First-principles data

| Formula | Space group | Method | Average volume per atom [Å3/atom] | experiment |
|---|---|---|---|---|
| matlockite-type praseodymium oxychloride | - | r2SCAN meta-GGA | 19 | volume = 18.63 Å³/atom (diffraction) |
| zirconium mercury fluoride (Zr4HgF2) | P-3m1 | r2SCAN meta-GGA | 20 | - |
| sodium manganese oxide (NaMn2O3) | C2/m | r2SCAN meta-GGA | 11 | - |
| magnesium copper arsenide (MgCuAs) | P-3 | r2SCAN meta-GGA | 20 | MgCuAs (P4/nmm): volume = 16.31 Å³/atom (diffraction) |
| EuYON | P4/mmm | r2SCAN meta-GGA | 15 | - |
| half-Heusler TiPdSn | F-43m | r2SCAN meta-GGA | 20 | - |
| Sr3Co2O5Cl2 | Fmmm | r2SCAN+U | 15 | Sr3Co2O5Cl2 (I4/mmm): volume = 15.06 Å³/atom (diffraction) |
| LiAgMnTe2 | P-42m | r2SCAN meta-GGA | 27 | - |
| hafnium tin oxide (HfSnO3) | R3m | r2SCAN meta-GGA | 14 | - |
| Li4TiO4 | P4/nmm | HSE06 hybrid DFT | 12 | - |
| C15 ZrMo2 | Fd-3m | DFT (PBE) | 18 | volume = 18.36 Å³/atom (diffraction) |
| cesium hexachloromolybdate(IV) | I4/mmm | r2SCAN+rVV10 | 29 | Cs2MoCl6 (Fm-3m): volume = 29.58 Å³/atom (293 K, diffraction) |